{"compound": "Si2CGe", "space_group": "Cm", "method": "CHGNet 0.3.0 (machine-learned potential)", "remark": "doubtful: it relaxed to a cell whose proportions differ from the given one's by over 8%", "volume per atom [A^3/atom]": 14.7}
{"compound": "NaLiSc2Te4", "space_group": "P4/mmm", "method": "PET-OMAD-S (machine-learned potential)", "volume per atom [A^3/atom]": 25.5}
{"compound": "calcio-olivine (Ca2SiO4)", "system": "+2.4% biaxial strain in the (010) plane", "method": "PET-MAD-S 1.6 (machine-learned potential)", "volume per atom [A^3/atom]": 14.1, "observed": "unstrained Ca2SiO4 (Pnma): volume 13.72 Å³/atom (diffraction)"}
{"compound": "WS3", "space_group": "#221", "method": "GFN1-xTB (tight binding)", "volume per atom [A^3/atom]": 25.4}
{"compound": "ordered Mg0.75Cd0.25O", "space_group": "#221", "system": "+2% biaxial strain in the (001) plane", "method": "DFT-PBEsol", "volume per atom [A^3/atom]": 10.9}
{"compound": "ordered Hf0.5Ti0.5B2", "space_group": "#191", "system": "+3.6% uniaxial strain along [0001]", "method": "DFT-PBEsol", "volume per atom [A^3/atom]": 9.3}
{"compound": "Bi2AlTlHf", "space_group": "#115", "system": "-1.6% biaxial strain in the (100) plane", "method": "DFT-PBEsol", "volume per atom [A^3/atom]": 30.3}
{"compound": "Ta3VSe10", "space_group": "Pm", "method": "revPBE", "volume per atom [A^3/atom]": 28.3}